Calculated properties

Within PBE, PdAu2(001) surface (I4/mmm) (film thickness 11.8 Å) is found to have a work function φ of 5.16 eV.

A (111) slab of vacancy-ordered double perovskite cesium hexaiodostannate(IV) (film thickness 6.7 Å) was studied in MACE-MPA-0 (machine-learned potential), where its surface energy equals 0.04 J m-2.

Within MACE-MPA-0 (machine-learned potential), the (010) surface of NaLaNi2O4 (Amm2) (7.3 Å film) is found to have a surface energy of 0.56 J m-2.

A two-dimensional crystal of 3R-molybdenum(IV) sulfide (5 layers thick) was studied in PBE+D3(BJ) (remark: doubtful), where its ionization potential (IP) equals 5.30 eV. As measured, MoS2 (2H monolayer, P63/mmc) has an ionisation energy of 6.02 eV (monolayer, UPS).

Within revPBE+D3(BJ), the (11-20) surface of InGaN2 (P3m1) (10.1 Å film) is found to have an ionization potential (IP) of 5.21 eV.

A Ga substitutional on Ge in GeSc2Te4 (I-4m2) (substituted fraction x = 1/5) was studied in PBEsol, where its a-axis lattice constant equals 5.815 Å, its lattice parameter c equals 11.57 Å, its avg. dopant–NN distance (6 neighbors) equals 2.921 Å and its volumetric strain based on volume per atom equals 0.047 %.

Ta substituting for Zr in HfZrMo4 (F-43m) (1 in 4) was studied in LDA, where its density of states within about 0.4 eV of the Fermi energy equals 0.599 states/eV per atom.

Within PBE, NiPt (R-3m) is found to have a mean atomic volume of 13.6 Å³/atom.

Within PBE+D3(BJ), a two-dimensional crystal of WSeTe (P-3m1) (3 layers thick) (remark: doubtful) is found to have a CBM depth below vacuum of 3.75 eV.

Within PBE, NaAg2CuI4 (P-42m) (remark: doubtful: the cell and its end members may not have kept one structure) is found to have an E_mix (ref. Na3CuI4 and Ag3CuI4, both P-43m) of 3.465 meV atom⁻¹.

rutile vanadium dioxide(100) surface (P42/mnm) (film thickness 4.5 Å) was studied in PBEsol, where its mean nearest-neighbour (NN) spacing equals 1.790 Å, its extent of the slab's atomic coordinates along the surface normal equals 4.147 Å and its minimum interatomic distance equals 1.787 Å.

ε-iron monosilicide(001) surface (P213) (film thickness 11.1 Å) was studied in LAK (remark: doubtful), where its work function φ equals 4.58 eV.

Within PBEsol, Ni2PtFe3 (C2/m) is found to have a net spin moment of 1.62 μ_B/atom.

A neutral Ni vacancy in NiCuAl (P3m1) (27-atom cell, from the pure elements) was studied in PBE, where its formation enthalpy equals 1.43 eV.

The (100) surface of WP2 (C2/m) (7.4 Å film) was studied in PBEsol, where its mean nearest-neighbour (NN) spacing equals 2.415 Å, its extent of the slab's atomic coordinates along the surface normal equals 5.731 Å and its minimum interatomic distance equals 2.270 Å.

Within PET-OMAD-S (machine-learned potential), Hf3Si3N8 (R3) is found to have a C44 of 83.88 GPa, a highest Γ-point phonon frequency of the simulation cell of 904.3 1/cm, a ν_VRH of 0.298, a longitudinal wave velocity of the polycrystalline aggregate of 5.781 km/s, a transverse acoustic velocity vT in polycrystalline form of 3.101 km/s and an elastic Debye temperature θD of 456.1 K.